Calculated properties

revPBE+D3(BJ) predicts that Au4AlGa3O8 in P-3m1 (remark: doubtful) has a N(E) within ~0.4 eV of E_F of 0.049 states/eV per atom.
LDA predicts that YScGaN3 in P3m1 has a m_e* of 0.35 mₑ.
WC predicts that MnRhAs in P-62m has a N(E) within ~0.2 eV of E_F of 0.585 states/eV per atom, a spin polarization near E_F of -47.42 % and a largest atomic spin magnetic moment of 3.333 μB. Experimentally, it has an ordered moment of 3.55 μB (for Mn, roughly, at 6 K, by neutron diffraction).
GGA-PBE gives FeNiB2 in Pmn2_1 (+4.5% shear strain between [001] and [010]) (remark: doubtful) a N(E) within ~0.2 eV of E_F of 0.392 states/eV per atom.
GGA-PBE gives alpha-cristobalite SiO2 a m_e* of 0.55 mₑ. When SiO2 (amorphous) is measured, the electron mass is 0.5 m_e (film, tunnelling effective mass, thermally grown thin oxide, Fowler-Nordheim tunnelling).
LDA gives hcp Ag in P63/mmc a lattice constant a of 2.834 angstrom, a c-axis lattice parameter of 4.630 angstrom, a density of 11.12 g/cc, an average distance from each atom to its closest neighbor of 2.834 angstrom, a shortest bond length from Ag to its first coordination sphere of 2.834 angstrom and a longest center-to-vertex distance in the Ag coordination polyhedron of 2.835 angstrom. Experiment gives Ag (P63/mmc) a = 2.93, c = 4.79 Å (diffraction). Experiment gives Ag (Fm-3m) a density of 10490 kg/m³ (>99% pure).
LDA (VWN) predicts that CdSnSTe in P3m1 (on the lattice of CdHgSTe) has a calculated band gap E_g of 0.00 eV.
HSE06@PBE gives AlGa2P3O12 in C2 (+2% uniaxial strain along [010]) a calculated band gap E_g of 6.52 eV.
PET-OMat-S (machine-learned potential) gives Ti2WMoAl12 in P4/mmm an enthalpy of formation of -0.31 eV atom⁻¹.
PET-MAD-S 1.6 (machine-learned potential) predicts that YCdSn2 in Amm2 has an enthalpy of formation of -0.34 eV atom⁻¹.
Stillinger-Weber (force field) predicts that CdZn4SSe4 in Imm2 has a volume per atom of 23.1 A^3/atom.
spline MEAM (force field) gives alpha-W (+2% biaxial strain in the (001) plane, other dimensions held) a strain-induced change in total energy of 27.23 meV/atom and an average in-plane stress (σ_xx + σ_yy)/2 (tensile > 0) of 12.66 GPa.
r2SCAN+D3(BJ) gives TaWSe4 in P-3m1 a N(E) within ~0.4 eV of E_F of 0.328 states/eV per atom.
LDA predicts that HfSnGe2O8 in Cmm2 has a calculated minimum direct band gap of 1.999 eV.
HSEsol predicts that orthorhombic CrVO4 in Cmcm has a calculated band gap E_g of 3.02 eV. As measured, it has an optical gap of 2.62 eV (from a Tauc plot for direct transitions, at room temperature, by optical absorption, on a pressed polycrystalline pellet).
LAK gives Co3Pd3Ni2 in Pmm2 a net magnetic moment μ of 1.06 μB/atom.
rev-vdW-DF2 predicts that α-SnSe in Pnma (+0.75% uniaxial strain along [010]) has a lattice constant a of 11.73 angstrom, a cell parameter along the b axis of 4.237 angstrom, a c-axis lattice parameter of 4.415 angstrom, a density of 5.983 g/cc, an average distance from each atom to its closest neighbor of 2.772 angstrom and a shortest bond length from Se to its first coordination sphere of 2.772 angstrom. In experiments on SnSe (alpha-SnSe, GeS type, orthorhombic Pnma), a = 11.502, b = 4.153, c = 4.443 Å (Pnma setting, powder x-ray diffraction, on the paper's own axes). In experiments on unstrained SnSe (orthorhombic, Pnma), the density is 6.18 g/cm³.
PW91 gives AlBiSc2O6 in R32 a m_e* of 0.86 mₑ.
GGA-PBE gives TbNi4B in P6/mmm a volume per atom of 12.4 A^3/atom.
HSE06@PBE predicts that CdI2-type SnSe2 (-2% biaxial strain in the (0001) plane) has a calculated minimum direct band gap of 1.761 eV. As measured, unstrained SnSe2 (CdI2 type (C6), P-3m1) has a smallest direct gap of 1.62 eV (direct transition, optical absorption).
HSE06@PBE gives InGa5P3As3 in Pm (-4.5% uniaxial strain along [100]) a calculated band gap E_g of 1.33 eV.
RPBE gives L12 PdCu3 a calculated band gap E_g of 0.00 eV. In the lab, PdCu3 (Fm-3m) shows a band gap of 0 eV (a metal, no gap).
GGA-PBEsol predicts that TiNbSi2 in Pmmm (-3% uniaxial strain along [010]) has a N(E) within ~0.2 eV of E_F of 0.584 states/eV per atom and a mean magnitude of the group velocity on the Fermi surface of 4.609 10⁵ m/s.
rSCAN predicts that AlVO4 in Cmmm has a m_h* (harmonic average over directions) of 1.678 mₑ.